Simulation summary

When Sr2MnWO6 in P21/c (+2.4% biaxial strain in the (100) plane, other dimensions held) is calculated with PBEsol (remark: not the ground state), the maximum site-projected spin moment is 4.219 μ_B, the E_strain is 13.05 meV per atom and the mean in-plane stress σ∥ (positive = tensile) is 6.598 GPa. Experiment gives unstrained Sr2MnWO6 (P21/c) an ordered moment of 4.54 μB (for Mn, 2.4 K, neutron powder diffraction). We ran r2SCAN on Zr3NO in R-3 and found that its electronic DOS in a window of about ±0.2 eV centered on the Fermi energy is 0.460 states/eV per atom. We ran PBEsol on NaSc2BiO6 in R3 and found that its calculated E_gap is 1.72 eV. We ran BEEF-vdW on RuIrCo in P3m1 and found that its net magnetization is 0.60 Bohr magnetons per atom. When YLuC3N6 in Cm (on the lattice of YScC3N6) is calculated with HSE06, the strong-absorption edge at α = 10 × 10⁴ cm⁻¹ is 5.022 eV, the reflectance at 589 nm is 13.42 %, the refractive index n (λ = 589 nm) is 2.156, the extinction coefficient κ (λ = 589 nm) is 0.000, the refractive index n (λ = 193 nm) is 2.614 and the extinction coefficient κ (λ = 193 nm) is 1.054. When CsFeF6 in R-3 is calculated with r2SCAN, the volume per atom is 16.4 Å3/atom. When La3CuO6 in P2/m is calculated with PBEsol, the transverse acoustic velocity vT in polycrystalline form is 2.877 km s⁻¹ and the Debye temperature derived from elastic moduli is 393.4 K. We ran PBEsol on La2FeTiSe6 in Fm-3m and found that its ΔHf is -1.11 eV per atom. When MoInO4 in P-3m1 is calculated with HSE06, the ΔHf is -1.80 eV per atom. We ran PBEsol on ZrCrAl6 in P4/mmm and found that its theoretical density is 4.028 g/cm3, its average nearest-neighbor distance is 2.727 Å, its a is 3.857 Å, its c is 8.455 Å and its ⟨dNN⟩ (Zr site, 12-fold coordination) is 2.883 Å. We ran PBEsol on V3Zn in Pm-3m (spins ferromagnetic) and found that its a is 3.742 Å, its theoretical density is 6.915 g/cm3 and its average nearest-neighbor distance is 2.646 Å. We ran HSE06+D3 on C2H6Zn in P21/c (at 1 GPa) and found that its a is 3.825 Å, its length of lattice vector b is 6.718 Å, its c is 7.250 Å, its theoretical density is 1.949 g/cm3, its average nearest-neighbor distance is 1.186 Å and its distance from carbon to the closest atom in its first coordination shell is 1.091 Å. Experiment gives C2H6Zn (P21/c) a = 7.457 Å (single crystal, 150 K, single-crystal X-ray diffraction, on the paper's own axes).